First-principles data

* alpha-quartz GeO2 (space group P3_121): PBEsol+D3(BJ) calculated widest DOS gap near the Fermi level EF 3.401 eV, calculated electronic gap between occupied and empty levels 3.401 eV [experiment: band gap = 6.6 eV (hexagonal, quartz type)]
* monoclinic SiS2 (space group P2_1/c), B on the Si site, 1 of 12 replaced: B3LYP calculated widest DOS gap near the Fermi level EF 3.191 eV, calculated electronic gap between occupied and empty levels 0.906 eV, net magnetic moment of the simulation cell (spin only) 1 Bohr magnetons, maximum site-projected spin moment 0.175 Bohr magnetons
* trigonal Cd2MgS3 (space group P3m1), neutral S vacancy defect (next to 1 Cd and 3 Mg), 24-atom supercell: PBEsol+D3(BJ) calculated widest DOS gap near the Fermi level EF 1.488 eV, calculated electronic gap between occupied and empty levels 1.488 eV
* beta-Si3N4, S on the N site (site 1 of 2), 1 of 24 replaced: HSE06 calculated widest DOS gap near the Fermi level EF 3.496 eV, calculated electronic gap between occupied and empty levels 0.927 eV, net magnetic moment of the simulation cell (spin only) 1 Bohr magnetons, maximum site-projected spin moment 0.037 Bohr magnetons [experiment: undoped Si3N4 (amorphous): band gap = 5.0 eV (approximate value)]
* monoclinic Ge3SSeTe (space group Cm): HSEsol calculated widest DOS gap near the Fermi level EF 0.583 eV, calculated electronic gap between occupied and empty levels 0.583 eV
* 1T-HfS2 (space group P-3m1), I substituting for S, under -3% of biaxial strain in the (0001) plane, 1 in 18: LDA calculated widest DOS gap near the Fermi level EF 0.495 eV, calculated electronic gap between occupied and empty levels 0.000 eV [experiment: HfS2 (P-3m1): band gap = 2.06 eV (an indirect gap, at 20 K, by optical transmittance and thermoreflectance, on a single crystal)]
* monoclinic TiGe3O8 (space group C2/m), N on the O site (site 2 of 3), 6.25% N substitution: PBEsol calculated widest DOS gap near the Fermi level EF 0.773 eV, calculated electronic gap between occupied and empty levels 0.704 eV
* Ga3B4As7 (space group Cm): HSE06@PBE calculated widest DOS gap near the Fermi level EF 0.999 eV
* monoclinic Na3Li3Cl4I2 (space group P2/m): AM05 calculated widest DOS gap near the Fermi level EF 3.096 eV, calculated electronic gap between occupied and empty levels 3.096 eV
* ferroelectric LiNbO3: SCAN calculated widest DOS gap near the Fermi level EF 3.926 eV, calculated electronic gap between occupied and empty levels 3.926 eV [experiment: band gap = 4.0 eV (trigonal)]
* ZnSiO3 (space group Imm2): PBEsol calculated widest DOS gap near the Fermi level EF 2.506 eV, calculated electronic gap between occupied and empty levels 2.506 eV
* MgZn3O4 (space group I-42m), under +2.4% of biaxial strain in the (001) plane: PBEsol calculated widest DOS gap near the Fermi level EF 1.152 eV, calculated electronic gap between occupied and empty levels 1.152 eV [experiment: Mg0.25Zn0.75O (alloy, wurtzite, P63mc): band gap = 3.8 eV (film, 300 K, optical absorption)]
* MgPb2S2Se (space group C2/m), Sb substituting for Mg, 1 in 5: r2SCAN calculated widest DOS gap near the Fermi level EF 0.501 eV, calculated electronic gap between occupied and empty levels 0.000 eV
* Ca3PbF8 (space group Pm-3m), neutral O interstitial, 24-atom cell: HSE06@PBE (remark: doubtful) calculated widest DOS gap near the Fermi level EF 4.242 eV
* 2H-MoSe2 (space group P63/mmc): PBE+D3(BJ) calculated widest DOS gap near the Fermi level EF 0.738 eV, calculated electronic gap between occupied and empty levels 0.738 eV [experiment: band gap = 1.1 eV (2H, indirect)]
* HfO2 (space group P42/nmc), Cu substituting for Hf, 1 in 8: HSE06 calculated widest DOS gap near the Fermi level EF 4.110 eV, calculated electronic gap between occupied and empty levels 1.605 eV, net magnetic moment of the simulation cell (spin only) 3 Bohr magnetons, maximum site-projected spin moment 0.982 Bohr magnetons [experiment: undoped HfO2 (phase not stated): band gap = 5.68 eV]